1. SnZr$_{2}$S$_{6}$, two-dimensional crystal: DFT (PBEsol) theoretical smallest direct gap 1.128 eV
2. wurtzite CdS [P6$_{3}$mc], -1.6% biaxial strain in the (0001) plane: DFT (PBE) out-of-plane strain ε$_{⊥}$ for the (0001) orientation 1.401 %
3. InGa5P3As3 [P3m1], at 3 GPa: DFT (r2SCAN) hole effective mass (harmonic mean over directions) 0.205 m₀
4. rock-salt GaAs [Fm$\bar{3}$m]: DFT (PBE) V/N 19.8 Å³/atom [experiment: GaAs (F-43m): volume 22.59 Å³/atom (diffraction)]
5. ordered Hf$_{0.5}$Ti$_{0.5}$N [P4/mmm]: LAK V/N 10.9 Å³/atom
6. zinc-blende AlAs [F-43m]: HSE06@PBE theoretical band gap E$_{g}$ 2.15 eV [experiment: band gap 2.23 eV]
7. ordered NiSi$_{0.25}$Ge$_{0.75}$ [Pm], +1% biaxial strain in the (001) plane: PET-OMAD-S (machine-learned potential) V/N 12.9 Å³/atom
8. Mg$_{4}$SnSiO$_{8}$ [P3m1]: HSE06@PBE theoretical smallest direct gap 4.788 eV
9. beta-Ti$_{3}$Au [Pm$\bar{3}$n], -2% biaxial strain in the (001) plane: PET-MAD-S 1.6 (machine-learned potential) strain energy 11.57 meV per atom, ⟨σ$_{∥}$⟩ (tension positive) -5.676 GPa
10. ordered GaP$_{0.4}$As$_{0.6}$ [I$\bar{4}$m2]: MACE-MPA-0 (machine-learned potential) V/N 22.5 Å³/atom
11. rutile GeO$_{2}$ [P4$_{2}$/mnm]: RPBE V/N 10.0 Å³/atom [experiment: volume 9.23 Å³/atom (diffraction)]
12. VPtSi [F-43m], on the lattice of VNiSi: DFT (PBEsol) average nearest-neighbour interatomic distance 2.347 Å, average of the 8 shortest interatomic distances from the Pt site 2.347 Å